PET-OMat-S (machine-learned potential) predicts that tetragonal ZrCrMnOs (No. 119) has an energy of formation of 0.01 eV per atom.

r²SCAN+D3(BJ)-ATM predicts that rhombohedral Na$_3$CuI$_4$ (No. 166) has an energy of formation of -1.26 eV per atom.

PET-OMAD-S (machine-learned potential) predicts that monoclinic SrHf$_5$ (No. 10) (+0.75% uniaxial deformation along [010]) has an energy relative to the unstrained cell of 0.371 meV/atom and a uniaxial stress, positive in tension of 0.681 GPa.

MACE-MPA-0 (machine-learned potential) gives tetragonal SrZrO$_2$Te (No. 123) a lowest optical phonon at the zone centre (negative if imaginary) of -210.4 cm⁻¹.

DFT (PBEsol) gives rhombohedral Li$_4$TaCo$_3$O$_8$ (No. 166) (-1.5% uniaxial deformation along [0001]) (remark: doubtful) a net moment of 0.62 μB per atom.

PET-OMat-S (machine-learned potential) gives monoclinic Hf$_2$Zr$_3$N$_5$ (No. 12) (+2.4% (010) biaxial strain) an energy relative to the unstrained cell of 17.96 meV/atom and a mean in-plane stress, positive in tension of 9.998 GPa.

PBE+D3(BJ) predicts that trigonal Al$_4$Te$_2$SeS (No. 156) (+1.6% (0001) biaxial strain) has a strain normal to the (0001) plane of -1.176 %.

DFT-LDA gives MoSiC2 (P-4m2) (+1% biaxial strain in the (001) plane) a density of states within about 0.2 eV of the Fermi level of 0.655 states/eV per atom, a mean Fermi velocity of 3.991 10⁵ m/s, an energy relative to the unstrained cell of 1.968 meV/atom and a mean in-plane stress, positive in tension of 2.669 GPa.

PET-MAD-S 1.6 (machine-learned potential) gives AuAg2CuIn (R3m) (at 4 GPa) a volume of 16.8 Å³ per atom.

rev-vdW-DF2 gives orthorhombic CuGaO$_2$ (copper(I) gallium oxide) (No. 36) ((010) plane strained biaxially by +4.5%, remaining dimensions unchanged) a mean distance to the nearest neighbour of 1.939 Å, a shortest distance from O to its first shell of neighbours of 1.877 Å and a longest distance from O to its first shell of neighbours of 2.361 Å.

SevenNet-0 (machine-learned potential) gives B19 MoIr (Pmma) (+1% uniaxial strain along [010]) a volume of 15.1 Å³ per atom. In the lab, unstrained MoIr (Pmma) shows a volume of 14.64 Å³/atom (diffraction).

MACE-MPA-0 (machine-learned potential) gives trigonal SnZn$_3$O$_4$ (No. 156) (remark: without LO-TO splitting) a top optical phonon of 543 cm⁻¹.

DFT (PBE) gives Ba2TiRuO6 (P4/mmm) an energy of formation of -2.43 eV per atom.

GFN1-xTB (tight binding) predicts that orthorhombic Al$_4$P$_2$AsSb (No. 25) (-1% (010) biaxial strain) has a lowest optical phonon at the zone centre (negative if imaginary) of 18.10 cm⁻¹.

DFT (PBEsol) gives hexagonal LiAlPCl (No. 186) a theoretical band gap of 0.00 eV.

DFT (r2SCAN) predicts that half-Heusler TiPtSn (+3% (001) biaxial strain) has a theoretical band gap of 0.80 eV.

PBEsol+D3 gives hexagonal LaLuO$_3$ (lanthanum lutetium oxide) (No. 194) (external pressure of 4 GPa) an enthalpy relative to the R-3c structure of 32.72 meV/atom.

PBE+D3 predicts that ordered Al0.5In0.5GaS3 (R3) has a mean electron mass of 0.10 electron masses.

MACE-MPA-0 (machine-learned potential) predicts that rhombohedral MgZn (No. 166) (external pressure of 5 GPa) has an enthalpy relative to the CsCl type structure of 96.74 meV/atom.

DFT (PBE) gives a sheet of Re$_3$Te$_2$Se$_2$Br (+0.5% in-plane biaxial strain) an energy relative to the unstrained cell of 0.161 meV/atom and a mean in-plane stress, positive in tension of 0.405 N/m.

DFT (PBE) gives β-disodium disulfide (external pressure of 6 GPa) (remark: doubtful) a hole mass (harmonic mean over directions) of 0.875 m_e.

DFT (PBEsol) gives orthorhombic KCu$_2$TaSe$_4$ (No. 40) ((010) plane strained biaxially by +2%, remaining dimensions unchanged) (remark: doubtful) a mean in-plane stress, positive in tension of 1.204 GPa.

r²SCAN+D3(BJ)-ATM gives trigonal SnHfNb$_2$S$_8$ (No. 156) a density of states within about 0.4 eV of the Fermi level of 0.330 states/eV per atom.

DFT-LDA gives monoclinic Ni$_3$Sn$_2$Bi$_2$ (No. 12) a volume of 18.4 Å³ per atom.